Co4HfZrSi4 (space group Cmmm), -1.5% uniaxial strain along [010] by PBE -> a-axis length 5.306 Å, b lattice parameter 9.491 Å, c 5.307 Å, density 7.676 g/cm3, average nearest-neighbor distance 2.366 Å, distance from zirconium to the closest atom in its first coordination shell 2.895 Å
ordered Hf0.75Zr0.25O2 (space group C2/c) by PBE -> relative energy vs. P-4m2 ordering -0.258 meV/atom
spinel magnesium gallium oxide (space group Fd-3m) by PBE0@PBE -> computed Eg^dir 5.788 eV
Ga2 N5 Y3 (space group R-3m) by PBE -> harmonic average of the effective mass of holes over crystal directions 0.400 mₑ
As3 La1 Mn5 (space group Cmcm) by PBE -> a-axis length 3.781 Å, b lattice parameter 12.50 Å, c 12.05 Å
BaPbHf2O6 (space group P4/mmm), -0.8% biaxial strain in the (001) plane by PBEsol -> CBM effective mass 0.79 mₑ
murashkoite (iron(III) phosphide) by PBEsol -> largest on-site spin moment 0.593 μB; vs measured: ordered moment 0.41 μB (MnP type, for Fe, double helix)
lanthanum zirconium oxide pyrochlore, -3% axial strain along [110] at fixed cross-section by PBEsol -> strain-induced change in total energy 12.59 meV/atom, applied uniaxial stress (σ > 0 for tension) -9.409 GPa
Hf2ZrVO8 (space group Pmm2) by PBE -> largest on-site spin moment 0.900 μB
ordered WS0.75Se1.25 (space group P3m1), +0.75% [0001] uniaxial strain by r2SCAN+D3(BJ) -> harmonic average of the effective mass of holes over crystal directions 0.829 mₑ, strain-induced change in total energy 0.127 meV/atom, applied uniaxial stress (σ > 0 for tension) 0.382 GPa
Ge1 O6 Si1 Zr1 (space group P2), constrained to the TiGeSiO6 lattice by r2SCAN (remark: doubtful) -> harmonic average of the effective mass of holes over crystal directions 2.503 mₑ
Ag1 H2 Li1 O2 (space group Pma2) by HSE06@PBE -> computed Eg^dir 3.394 eV
Ca1 O6 Sr1 Zr2 (space group I-42m), +1% [001] uniaxial strain by SevenNet-l3i5 (machine-learned potential) -> strain-induced change in total energy 1.297 meV/atom, applied uniaxial stress (σ > 0 for tension) 2.933 GPa
Ir1 Mn1 Nb1 Ni1 (space group Pmm2), -0.5% [100] uniaxial strain by PBEsol -> average volume per atom 13.4 A^3/atom
ordered Ta0.25Nb0.75P (space group Pmm2) by PBEsol -> electronic density of states near the Fermi level (within about 0.4 eV) 0.547 states/eV per atom
Ga1 Li2 Rh1 (space group F-43m), +1.5% (001) biaxial strain by PBEsol -> average volume per atom 13.1 A^3/atom; vs measured: unstrained Ga1 Li2 Rh1 (F-43m): volume 13.72 Å³/atom (diffraction)
As1 In3 P1 Sb1 (space group Cm) by PBE -> E_f -0.16 eV per atom
Bi1 Ge1 Sb1 Te4 (space group R3m), +2% (0001) biaxial strain by rVV10 -> strain-induced change in total energy 4.856 meV/atom, mean biaxial stress (tension positive) 1.225 GPa
tistarite (titanium sesquioxide), +1% [11-20] uniaxial strain by PBE -> average transverse strain -0.315 %
zinc-blende InSb (space group F-43m) by LDA -> average volume per atom 33.7 A^3/atom; vs measured: volume 33.98 Å³/atom (diffraction)
Cd1 Pb1 S4 Sn2 (space group C2/m), -1.5% (100) biaxial strain by PBEsol -> average volume per atom 23.1 A^3/atom
Si2 Sn1 (space group I-4m2) by r2SCAN -> computed Eg^dir 0.482 eV
Ge3 Ni2 Pt2 Si1 (space group Pm) by WC (remark: doubtful: it includes the strain energy of another functional's geometry) -> E_f -0.41 eV per atom
SbNbO4 (space group P-1) by MACE-MPA-0 (machine-learned potential) -> average volume per atom 14.6 A^3/atom; vs measured: SbNbO4 (Pna21): volume 13.47 Å³/atom (diffraction)